Calculated properties

crystal & space group & case & method & remark & result & measured \\
\hline
WBi2O6 & Cmce, orthorhombic & - & rSCAN & - & calculated band gap E_g 0.99 eV & - \\
WMo5Cr2N8 & Cm & - & MACE-MPA-0 (machine-learned potential) & doubtful & frequency of the lowest Γ-point optical mode (negative values denote imaginary frequencies) 20.82 cm⁻¹ & - \\
In6PAs3Sb2 & Cm, monoclinic & - & DFT-LDA & - & electronic DOS in a window of about ±0.4 eV centered on the Fermi energy 0.353 states/eV per atom & - \\
Sn8AuCo & C222, orthorhombic & - & DFT (PBE) & - & atomic volume 25.0 A^3/atom & - \\
wurtzite InN & P6_3mc, hexagonal & - & DFT-LDA & - & atomic volume 15.0 A^3/atom & volume 15.39 Å³/atom (diffraction) \\
NiAs-type NiSb & - & - & DFT (PBE) & - & theoretical density 8.487 g/cm^3; avg. NN distance r_NN 2.607 Å; cell parameter a 3.975 Å; c 5.161 Å; Sb-site bond length averaged over the 6 nearest neighbours 2.633 Å & density 8.75 g/cm³ (300 K), a = 3.942, c = 5.155 Å (breithauptite, niccolite type, 298 K, X-ray diffraction) \\
AgSbO3 & Pm-3m, cubic & - & r2SCAN meta-GGA & doubtful & electronic DOS in a window of about ±0.2 eV centered on the Fermi energy 0.076 states/eV per atom & - \\
NiCo2Fe3 & Cmmm, orthorhombic & - & MACE-MPA-0 (machine-learned potential) & doubtful: it relaxed to a cell whose proportions differ from the given one's by over 8% & atomic volume 11.7 A^3/atom & - \\
SnZnN2 & R3m, rhombohedral & (0001)-plane biaxial strain: +1% & DFT (PBEsol) & - & atomic volume 13.7 A^3/atom & - \\
SnHf2MoS8 & P3m1 & at 8 GPa & DFT-LDA & - & atomic volume 17.5 A^3/atom & - \\
TeCr3O8 & Pm, monoclinic & - & r²SCAN+rVV10 & - & magnetic moment per atom 0.50 μ_B/atom & - \\
TaCrS4 & Cmmm, orthorhombic & uniaxial strain ε = +0.75% along [010] & DFT (PBE) & - & magnetic moment per atom 0.45 μ_B/atom & - \\